Calculated properties

Task: estimate the HISS result for the (001) surface of vanadium(III) oxyfluoride (P41212, tetragonal) (12.1 Å thick film) (remark: doubtful: it includes the strain energy of another functional's geometry).
Answer: surface energy 1.61 J/m2

Q: What does HSE06 give for an Ir atom occupying a Te lattice site (6-fold site) in O9 Te4 (R-3, rhombohedral) (1 out of 16)?
A: The theoretical gap between filled and empty levels is 2.007 eV, the net spin moment of the cell is 3 μB and the largest spin moment on one atom is 1.308 μB.

Q: What does PBEsol give for a Ti atom occupying a Zr lattice site in MgZr2As2 (magnesium zirconium arsenide) (P4/mbm, tetragonal) (1 out of 12)?
A: The density of states within about 0.4 eV of the Fermi level is 0.567 states/eV per atom.

Task: estimate the r2SCAN result for the (001) surface of trinickel aluminide (Pmmn, orthorhombic) (8.6 Å thick film).
Answer: work function 4.88 eV

Task: estimate the HSE06 result for a neutral S-on-Se antisite (site 1 of 4) in Cd4ZnSSe4 (R3m) (30-atom cell, from the pure elements) (remark: doubtful: it includes the strain energy of another functional's geometry).
Answer: formation energy -0.03 eV

Q: What does MACE-MPA-0+D3(BJ) (machine-learned potential) give for La3 O3 Sb1 (C2/m, monoclinic)?
A: The formation energy is -3.01 eV/atom.

Q: What does HSE06 give for a Cd atom occupying a Li lattice site in lithium triniobate (P21/m, monoclinic) (1 out of 4)?
A: The theoretical widest gap near the Fermi level is 3.931 eV and the theoretical gap between filled and empty levels is 0.000 eV.
Experimentally, undoped LiNb3O8 (P21/c) has a band gap of 3.71 eV (powder, diffuse reflectance).

Task: estimate the r2SCAN result for the (100) surface of Ce1 Cu1 O1 Te1 (P4/nmm, tetragonal) (6.0 Å thick film).
Answer: electron affinity 2.48 eV

Q: What does r2SCAN give for the (100) surface of ThFe2Si2 (thorium iron silicide) (I4/mmm, tetragonal) (6.0 Å thick film) (remark: doubtful)?
A: The work function is 4.04 eV.

Task: estimate the PBEsol result for the (001) surface of intermetallic MnAu2Ag6 (C2/m, monoclinic) (6.0 Å thick film).
Answer: surface energy 1.12 J/m2

Task: estimate the r2SCAN result for a neutral Mg vacancy in BaMg2InGa (I4mm) (25-atom cell).
Answer: density of states within about 0.4 eV of the Fermi level 0.553 states/eV per atom

Task: estimate the r2SCAN+SOC result for Sr substituting for Y (15-fold site) in Y5Si3 (P63/mcm) (1 in 20).
Answer: density of states within about 0.4 eV of the Fermi level 0.570 states/eV per atom